- PdZn2Al (P63/mmc, #194): DFT (r2SCAN) E_form -0.4 eV per atom
- Ce2TaNbN6 (P21/c, #14): DFT (r2SCAN) E_form -1.5 eV per atom
- Sr2Pd3Ga9 (C2/c, #15): DFT (r2SCAN) E_form -0.6 eV per atom
- CoMnRuO6 (P42nm, #102): r2SCAN+U E_form -1.4 eV per atom
- ZrV2Mn3 (P4/mmm, #123): DFT (r2SCAN) E_form -0.2 eV per atom
- Au2GeBi2 (P-1, #2): DFT (r2SCAN) E_form 0.1 eV per atom
- Rb3MoN3 (Cmcm, #63): DFT (r2SCAN) E_form -0.5 eV per atom
- Sc2MgRh3 (P-3m1, #164): DFT (r2SCAN) E_form -0.9 eV per atom
- LiAg2PuO4 (P2/m, #10): r2SCAN+U E_form -1.8 eV per atom
- Ni7Cu (Fm-3m, #225): DFT (r2SCAN) E_form 0.0 eV per atom
- CrCoIr3 (P-1, #2): DFT (r2SCAN) E_form -0.1 eV per atom
- Rb2Sn(IO3)6 (R-3, #148): DFT (r2SCAN) E_form -0.7 eV per atom
- La2CuZn3Ga4 (P-4m2): DFT (r2SCAN) E_form -0.5 eV per atom
- Y2Co3Al (R-3m, #166): DFT (r2SCAN) E_form -0.2 eV per atom
- AgNi2S3 (P-3m1): DFT (r2SCAN) E_form -0.4 eV per atom
- Na6MnI2Br6 (Fm-3m): r2SCAN+U+rVV10 E_form -1.6 eV per atom
- Na4CuAgP2 (C2/m, #12): DFT (r2SCAN) E_form -0.5 eV per atom
- C11H11ClN4O2 (Cc, #9): r2SCAN+rVV10 E_form -0.2 eV per atom
- Sr6Ge2ON (P21/c, #14): r2SCAN+rVV10 E_form -1.2 eV per atom
- Rh4IrPt3 (C2/m): DFT (r2SCAN) E_form 0.0 eV per atom
- CrFeRu2 (P4/mmm, #123): DFT (r2SCAN) E_form 0.1 eV per atom
- CaIrIn (Pnma, #62): DFT (r2SCAN) E_form -0.5 eV per atom
- HfCrGe (I4/mmm, #139): DFT (r2SCAN) E_form -0.5 eV per atom
- Hf2Co (C2/m, #12): DFT (r2SCAN) E_form -0.2 eV per atom
- GaI3 (P21/c): r2SCAN+rVV10 E_form -0.5 eV per atom; vs observed: formation enthalpy = -0.619 eV per atom (at 298 K)
- Ti2Pd2In (P42/mnm, #136): DFT (r2SCAN) E_form -0.5 eV per atom
- Sc2ZrZn9 (R-3m, #166): DFT (r2SCAN) E_form -0.3 eV per atom
- LaZn4Ga2 (Cmmm): DFT (r2SCAN) E_form -0.4 eV per atom
- Na2LiNpI6 (R3, #146): r2SCAN+U E_form -1.4 eV per atom
- La2Ac3N4 (P-3m1, #164): r2SCAN+rVV10 E_form -1.3 eV per atom
- CoRhPt2 (P4mm, #99): DFT (r2SCAN) E_form -0.1 eV per atom
- Yb(OH)3 (R-3): DFT (r2SCAN) E_form -1.9 eV per atom